DFT results

We ran r²SCAN on intermetallic La3Ru (space group I-42m) and found that its calculated band gap E_g is 0.0 eV.

We ran HSE06+D3 on molybdenum telluride (MoTe2) (space group R3m) and found that its calculated band gap E_g is 0.9 eV. Experiment gives MoTe2 (2H hexagonal, P63/mmc) a band gap of 0.83 eV.

When radium iridium hydride (Ra2IrH4) (space group I4/mmm) is calculated with GGA-PBEsol, the calculated band gap E_g is 0.0 eV.

When Cd(OH)2 (space group P-3m1) is calculated with HSE, the calculated band gap E_g is 3.4 eV. When Cd(OH)2 (P-3m1) is measured, the band gap is 4.45 eV (nanostructure, 40 nm, optical absorption).

When RhAsS (space group P213) is calculated with r2SCANh, the calculated band gap E_g is 1.9 eV. Experimentally, RhAsS (phase not stated) has a band gap of 1.2 eV.

When thallium silver gallium fluoride (Tl2AgGaF6) (space group Fm-3m) is calculated with HSE, the calculated band gap E_g is 4.6 eV.

When potassium lanthanum copper sulfide (KLa2CuS4) (space group Cmcm) is calculated with HSE, the calculated band gap E_g is 2.0 eV.

When MgSi(PO4)2 (space group C2/m) is calculated with r²SCAN, the calculated band gap E_g is 5.8 eV.

We ran HSE on sodium gallium hydride (NaGaH4) (space group I41/a) and found that its calculated band gap E_g is 4.9 eV.

When K2NaScO3 (space group Cmme) is calculated with HSE, the calculated band gap E_g is 4.3 eV.

When LuRh2As2 (space group I4/mmm) is calculated with r²SCAN, the calculated band gap E_g is 0.0 eV.

When Nb5Se2S2 (space group C2/m) is calculated with r²SCAN, the calculated band gap E_g is 0.0 eV.